{"compound": "SrCu2SiSSe3", "space_group": "P1, triclinic", "method": "hybrid DFT (HSE06)", "electron effective mass [m_e]": 0.41}
{"compound": "BaSrCuAs2", "space_group": "Cmc2_1, orthorhombic", "method": "PET-MAD-S 1.6 (machine-learned potential)", "remark": "doubtful: it relaxed to a cell whose proportions differ from the given one's by over 8%", "average volume per atom [Å³/atom]": 29.1}
{"compound": "Mg3Zn3S2TeSe3", "space_group": "Cm", "method": "hybrid DFT (HSE06)", "electron effective mass [m_e]": 0.19}
{"compound": "lanthanum monoxide (LaO)", "space_group": "Fddd, orthorhombic", "method": "DFT (PBEsol)", "remark": "doubtful", "dimensionless electron–phonon coupling λ_el-ph": 0.188, "mean free path l_e of conduction electrons at 300 K [nm]": 9.322, "observed": "LaO (Fm-3m): electron–phonon coupling constant 0.68 (polycrystal, by McMillan's formula, McMillan equation)"}